First-principles data

sinoite (disilicon dinitride oxide), +1% equibiaxial strain in (001)
functional: PBE+D3(BJ)
cell volume per atom: 12.0 Å3/atom
expt.: unstrained Si2N2O (Cmc21): volume = 11.81 Å³/atom (diffraction)

Sn2GeSi (Pmm2), +0.5% uniaxial strain along [001]
functional: GGA-PBE
calculated band gap: 0.00 eV

LaBi2O4Cl (P4/mmm), on the lattice of YBi2O4Cl
functional: GGA-PBEsol
calculated min. direct gap: 1.586 eV
expt.: unstrained LaBi2O4Cl (P21/c): band gap = 2.79 eV (powder, optical absorption edge)

antiperovskite MgCo₃C
functional: PW91
calculated band gap: 0.00 eV